Computed values

Within SevenNet-l3i5 (machine-learned potential), Pb2CuO2F2 (I4/mmm) (on the lattice of Ba2CuO2F2) (remark: without LO-TO splitting) is found to have a highest zone-center phonon frequency of 496 cm-1. Ni2PdPtSi2 (P4mm) was studied in HSE (remark: without LO-TO splitting), where its highest zone-center phonon frequency equals 451 cm-1. Mg2Ba2SeS3 (Pmm2) was studied in GGA-PBEsol (remark: without LO-TO splitting), where its highest zone-center phonon frequency equals 343 cm-1. MnP-type ZrTe (Pnma) was studied in PET-OMat-S (machine-learned potential) (remark: without LO-TO splitting), where its highest zone-center phonon frequency equals 204 cm-1. Within DFT-LDA, InCa4 (I4/m) (remark: without LO-TO splitting) is found to have a highest zone-center phonon frequency of 173 cm-1. Within r²SCAN, CuAuRb2Se2 (C2/m) (remark: without LO-TO splitting) is found to have a highest zone-center phonon frequency of 309 cm-1. 2H-molybdenum ditelluride (uniaxially strained by +2% along [0001]) was studied in rVV10 (remark: without LO-TO splitting), where its highest zone-center phonon frequency equals 272 cm-1. In experiments on unstrained MoTe2 (P63/mmc), the highest zone-centre phonon is 290 cm⁻¹ (micro-Raman). Sr3CaS4 (Cmmm) was studied in PET-OMat-S+D3(BJ) (machine-learned potential) (remark: without LO-TO splitting), where its highest zone-center phonon frequency equals 262 cm-1. Within r2SCAN+rVV10, WMo2Se2Te4 (P3m1) (+2% biaxial strain in the (0001) plane) (remark: without LO-TO splitting) is found to have a highest zone-center phonon frequency of 294 cm-1. Al3NbTi2 (Cmmm) was studied in r²SCAN (remark: without LO-TO splitting), where its highest zone-center phonon frequency equals 324 cm-1. Ba3CoO6 (C2/m) was studied in GGA-PBEsol (remark: without LO-TO splitting), where its highest zone-center phonon frequency equals 641 cm-1. Within r²SCAN, Au3Ta2 (P4/nmm) (remark: without LO-TO splitting) is found to have a highest zone-center phonon frequency of 162 cm-1. Cd4MgTe5 (I-4m2) ((001) plane strained biaxially by -2%) was studied in HSE (remark: without LO-TO splitting), where its highest zone-center phonon frequency equals 279 cm-1. Within PET-OMat-S (machine-learned potential), La3Cu (P4/mmm) (remark: without LO-TO splitting) is found to have a highest zone-center phonon frequency of 101 cm-1. Within r²SCAN, SnMg2SiN4 (I-42m) (P = 10 GPa) (remark: without LO-TO splitting) is found to have a highest zone-center phonon frequency of 843 cm-1. AuRh (P-6m2) was studied in MACE-MPA-0 (machine-learned potential) (remark: without LO-TO splitting), where its highest zone-center phonon frequency equals 155 cm-1. Within GGA-PBEsol, Sr2Cd4AlInSi2 (C2) (at 0.5 GPa) (remark: without LO-TO splitting) is found to have a highest zone-center phonon frequency of 324 cm-1. Within GGA-PBEsol, Nb4Ta3 (I4/mmm) ((110) plane strained biaxially by +0.75%) (remark: without LO-TO splitting) is found to have a highest zone-center phonon frequency of 205 cm-1. Pb6S5 (C2/m) (+2% biaxial strain in the (001) plane, other dimensions held) was studied in r²SCAN (remark: without LO-TO splitting), where its highest zone-center phonon frequency equals 216 cm-1. Within GGA-PBEsol, Lu3Ba (P4/mmm) (remark: without LO-TO splitting) is found to have a highest zone-center phonon frequency of 112 cm-1. Within HSE, Au4Si (I-42m) (remark: without LO-TO splitting) is found to have a highest zone-center phonon frequency of 318 cm-1. Within rVV10, Ga4Se3S (P63mc) (-1.2% biaxial strain in the (0001) plane) (remark: without LO-TO splitting) is found to have a highest zone-center phonon frequency of 316 cm-1. Experiment gives unstrained Ga4Se3S (alloy, P-6m2) a highest zone-centre phonon of 324.9 cm⁻¹ (300 K, Raman scattering). GaCs4Br5 (I4) was studied in HSE (remark: without LO-TO splitting), where its highest zone-center phonon frequency equals 129 cm-1. Hg2Cd2STe3 (Pmm2) was studied in r²SCAN (remark: without LO-TO splitting), where its highest zone-center phonon frequency equals 230 cm-1.